compound; symmetry; case; functional; remark; result; expt.
theta-Al2O3; -; (001) plane strained biaxially by -3%; HSE06@PBE; -; calculated band gap 6.8 eV; unstrained Al2O3 (θ, C2/m): band gap 7.4 eV
HfTiSe4; P-4m2; at 2 GPa; PBE; -; calculated band gap 0.0 eV; -
cuprite Cu2O; -; -; GW (G0W0 from PBE); -; calculated smallest direct gap 0.934 eV; band gap 2.0 eV (cuprite)
ZnTe; -; (001) plane strained biaxially by +1.2%; revPBE+D3(BJ); -; volume 28 Å³/atom; unstrained ZnTe (F-43m): volume 28.08 Å³/atom (diffraction)
SnMoS4; P-6m2; (0001) plane strained biaxially by +1.5%; PBE+D3(BJ); -; "lattice constant a 3.418 Å; lattice constant c 11.80 Å; density 4.769 g/cm³; mean distance to the nearest neighbour 2.516 Å; shortest distance from Mo to its first shell of neighbours 2.469 Å; longest distance from Mo to its first shell of neighbours 2.469 Å"; -
LaTaO4; P-4m2; at 4.5 GPa; PBEsol; -; volume 12 Å³/atom; LaTaO4 (Cmc21) at ambient pressure: volume 13.61 Å³/atom (diffraction)
CuGaO2; Cmc21; +1.5% biaxial (001) strain at constant perpendicular cell length; rev-vdW-DF2; -; "mean distance to the nearest neighbour 1.922 Å; shortest distance from O to its first shell of neighbours 1.850 Å; longest distance from O to its first shell of neighbours 2.238 Å"; -
alpha-quartz SiO2; -; (0001) plane strained biaxially by +2.4%; GW (G0W0 from PBEsol); -; calculated band gap 8.7 eV; unstrained SiO2 (hexagonal, P3121): band gap 8.9 eV (direct)
WS3; Pm-3m; +3% biaxial strain in the (001) plane; PBEsol; without LO-TO splitting; highest zone-center phonon frequency 387 cm-1; -
hexagonal BaZrSe3; -; at a pressure of 2 GPa; PBE; without LO-TO splitting; highest zone-center phonon frequency 292 cm-1; -
CsSrCl3; Cmcm; (100) plane strained biaxially by -0.75%; HSE06@PBE; -; calculated band gap 6.8 eV; -
SnGeSi4; Imm2; -2.25% biaxial strain in the (001) plane; PBEsol; -; volume 22 Å³/atom; -
ordered Ge0.875Si0.125; P3m1; (0001) plane strained biaxially by +2%; PET-MAD-S 1.6 (machine-learned potential); -; volume 23 Å³/atom; -
ZrSe2; P-3m1; -; GFN1-xTB (tight binding); "doubtful: it relaxed to a cell whose proportions differ from the given one's by over 8%; without LO-TO splitting"; highest zone-center phonon frequency 187 cm-1; -
InGaAlP3; P3m1; on the lattice of InGaAlAs3; r²SCAN; -; calculated smallest direct gap 0.983 eV; -
Tc2Al; I4/mmm; -1.5% uniaxial strain along [001]; PBEsol; -; "lattice constant a 2.968 Å; lattice constant c 9.327 Å; density 9.007 g/cm³; mean distance to the nearest neighbour 2.597 Å; shortest distance from Tc to its first shell of neighbours 2.581 Å; longest distance from Tc to its first shell of neighbours 3.160 Å"; "unstrained Tc2Al (I4/mmm): density 8.895 g/cm³ (X-ray); unstrained Tc2Al (MoSi2 type, I4/mmm): a = 2.977, c = 9.476 Å"
MoTe2; -; two-dimensional structure; LDA; -; ionization energy 5.2 eV; -
In2YAlN4; Ama2; -; PET-OMat-S+D3(BJ) (machine-learned potential); -; bulk modulus 134 GPa; -
PbTiN2; R-3m; at a pressure of 6 GPa; LDA; -; volume 12 Å³/atom; -
CuCoNi; I4mm; -; PBEsol; -; "density of states within about 0.2 eV of the Fermi level 0.888 states/eV per atom; mean Fermi velocity 3.194 10⁵ m/s; spin polarisation near the Fermi level -64.23 %; largest spin moment on one atom 1.628 μB; Drude plasma energy (mean over directions) 6.108 eV; Drude plasma energy (in the basal plane) 6.234 eV"; -
VAsCl; P3m1; -; PBE+D2; -; net magnetic moment 0.1 μB/atom; -
TaWS4; P-6m2; with the lattice vectors of TaWSe4; rev-vdW-DF2; -; "mean distance to the nearest neighbour 2.481 Å; mean distance from the S site to its 3 nearest neighbours 2.481 Å"; -
SiGe; P-3m1; -3% uniaxial strain along [0001]; PBEsol; -; "energy relative to the unstrained cell 10.70 meV/atom; uniaxial stress, positive in tension -5.289 GPa"; -
NiIn3; P63/mmc; -; r²SCAN; -; volume 24 Å³/atom; -
Ta2O5; Cmmm; -1.5% uniaxial strain along [010]; PBEsol; doubtful; mean electron effective mass 0.39 m_e; -
InGa7Se7S; P3m1; +2.25% shear strain between [1-100] and [0001]; HSE06@PBE; -; calculated band gap 1.6 eV; -
In3GaO6; R3; +3.6% shear strain between [0001] and [11-20]; PBE; -; calculated smallest direct gap 1.244 eV; -
GaTe; -; two-dimensional structure; WC; -; electron affinity 3.8 eV; -
In2NSb; P3m1; -; RPBE; doubtful; density of states within about 0.4 eV of the Fermi level 0.289 states/eV per atom; -
zinc-blende GaN; F-43m; -; PBEsol; without LO-TO splitting; highest zone-center phonon frequency 533 cm-1; highest zone-centre phonon 552 cm⁻¹
Sb2Te3; Pnma; -; PBE+D3(BJ); without LO-TO splitting; highest zone-center phonon frequency 166 cm-1; Sb2Te3 (rhombohedral, R-3m): highest zone-centre phonon 165 cm⁻¹ (Raman spectroscopy)
Al4GaN5; R3m; -0.8% biaxial strain in the (0001) plane; PBEsol; -; "lattice constant a 3.088 Å; lattice constant c 38.24 Å; density 3.909 g/cm³; mean distance to the nearest neighbour 1.892 Å; shortest distance from Ga to its first shell of neighbours 1.916 Å; longest distance from Ga to its first shell of neighbours 1.951 Å"; -